Calculated properties

Formula & Space group & System & Theory & Remark & Result & measured \\
\hline
C$_{10}$H$_{24}$Cu$_2$N$_4$O$_8$ & P$\bar{1}$ & - & r²SCAN+D3(BJ)+SOC & not the ground state & net spin moment 0.0 Bohr magnetons per atom & - \\
C$_4$H$_{10}$N$_2$S$_4$ & P2$_1$/c & at 2 GPa & r²SCAN+D3(BJ) & - & lowest Γ-point phonon frequency excluding acoustic modes (imaginary reported as negative) 44.77 1/cm & - \\
Hf2FeNi9 & P4/mmm & - & PBEsol & - & V/N 12 Å³/atom & - \\
Sn$_3$SiC & Ima2 & - & PET-OMAD-S (machine-learned potential) & - & compression modulus 77 GPa & - \\
C$_3$H$_3$BrO$_2$ & Cmc2$_1$ & at 3 GPa & HSE06+D3 & - & maximum first-shell bond length around hydrogen 1.097 Å; dilatation ΔV/V -14.30 % & - \\
CdO & Fm$\bar{3}$m & - & HSE03 & - & computed bandgap 0.7 eV & optical gap = 2.5 eV \\
VMg$_2$O$_3$ & Immm & - & N12-SX & - & net spin moment 0.0 Bohr magnetons per atom & - \\
Zr$_2$Pb$_3$SrS$_4$Te$_4$ & Amm2 & on the lattice of Ba3SrZr2S4Te4 & HSE06 & doubtful: a control may not isolate what it is meant to, or may not be quite as described & computed bandgap 0.9 eV & - \\
V2GaS4 & I41/amd & -1% uniaxial strain along [110] & r2SCAN & - & net spin moment 0.0 Bohr magnetons per atom & - \\
PtCoAl & Pnma & - & r2SCAN & doubtful & formation energy from the elements -0.6 eV/atom & - \\
GeSi$_4$C$_4$Sn & I$\bar{4}$ & - & PET-OMat-S (machine-learned potential) & - & arithmetic mean of the Voigt and Reuss shear moduli 118.9 GPa; VRH Young's modulus 283.3 GPa; stiffness matrix element C11 282.7 GPa; stiffness matrix element C12 74.71 GPa; stiffness matrix element C13 98.17 GPa; stiffness matrix element C33 268.5 GPa & - \\
ZnSc$_3$N & Cmcm & - & r2SCAN & - & formation energy from the elements -1.0 eV/atom & - \\
PdCo$_2$Fe$_9$ & P4/mmm & - & SevenNet-0 (machine-learned potential) & - & stiffness matrix element C44 69.87 GPa; Poisson's ratio ν$_H$ in the Hill approximation 0.431; longitudinal acoustic velocity (polycrystalline average) 5.858 km/s; transverse wave speed c$_T$ in a polycrystalline solid 2.033 km/s; Debye temperature from elastic constants 300.0 K & - \\
H6InGaN2F6 & Cm & +1% biaxial strain in the (001) plane & LDA & - & electron effective mass m* 0.57 m_0 & - \\
AlInSb$_2$ & R3m & +1% biaxial strain in the (0001) plane & LDA & doubtful: the gap is so narrow that the bands may be crossed or inverted & computed bandgap 0.1 eV & - \\
InN & P4$_2$/mnm & - & r2SCAN & - & Debye temperature from elastic constants 354.6 K & InN (P63mc): Debye temperature = 660 K (calorimetric, fit over narrow temperature range, heat capacity Debye fit) \\
NiPdMn & C2/m & at 2.5 GPa & r2SCAN & - & unit-cell parameter a 9.372 Å; b lattice parameter 2.807 Å; unit cell dimension c 6.361 Å; density ρ 9.252 g/cm^3; average nearest-neighbour interatomic distance 2.523 Å; shortest Mn–neighbor distance in the first coordination shell 2.477 Å & - \\
CdSn$_4$Se$_2$Te$_3$ & R3m & - & HSE06 & - & computed bandgap 0.4 eV & - \\
SbAl$_2$NAs$_2$ & Imm2 & on the lattice of SbGa2NAs2 & vdW-DF2 & - & near-Fermi-level density of states (DOS, window half-width ≈ 0.2 eV) 0.308 states/eV per atom & - \\
TlSbP2S6 & P21 & - & HSE06 & - & computed bandgap 3.0 eV & band gap = 2.34 eV (powder, diffuse reflectance) \\
CdMg$_5$ & Amm2 & on the lattice of Mg5In & WC & - & near-Fermi-level density of states (DOS, window half-width ≈ 0.2 eV) 0.372 states/eV per atom & - \\
C6Cl4S4 & P21/c & +2.4% uniaxial strain along [001], other dimensions held & vdW-DF-cx & - & electron effective mass m* 1.68 m_0 & - \\
Ni$_2$PtFeMn$_2$ & P4mm & - & r2SCAN & - & near-Fermi-level density of states (DOS, window half-width ≈ 0.2 eV) 0.535 states/eV per atom; degree of spin polarisation around E$_F$ -47.47 %; largest single-site spin moment (m$_{max}$) 3.905 μB & - \\
L12 PdCu3 & Pm-3m & -3% uniaxial strain along [111] & MS2 & - & near-Fermi-level density of states (DOS, window half-width ≈ 0.2 eV) 0.351 states/eV per atom; mean carrier speed at the Fermi energy 7.030 10⁵ m/s & - \\